Calculated properties

orthorhombic URuB₄ in Cmmm / SevenNet-l3i5 (machine-learned potential) / ΔEf -0.54 eV atom⁻¹
tetragonal Ti₃Ni₄ in I4/mmm / PET-OMat-S (machine-learned potential) / average volume per atom 13.1 Å³ per atom; vs lab value: Ti3Ni4 (R-3): volume = 13.23 Å³/atom (diffraction)
triclinic C₆H₁₂S₂ in P1̄, P = 1.5 GPa / rVV10 / calculated band gap 2.03 eV
Zr3PdNi3As4 in Pm / PET-OMat-S (machine-learned potential) / average volume per atom 16.8 Å³ per atom
rhombohedral Sr₂BiSbO₆ in R3̄ / MS2 (remark: doubtful: it includes the strain energy of another functional's geometry) / ΔEf -2.22 eV atom⁻¹
orthorhombic YAuOS in Cmme / GLLB-SC / calculated Eg (direct) 1.840 eV
orthorhombic Ti₂TaGe₃ in Cmmm / r²SCAN / ΔEf -0.36 eV atom⁻¹
monoclinic Mn₂FePtNi₈ in Cm, -1.6% equibiaxial strain in (100) / PBEsol / distance from Pt to its farthest first-shell neighbor 2.543 Å / strain perpendicular to the (100) plane 1.204 %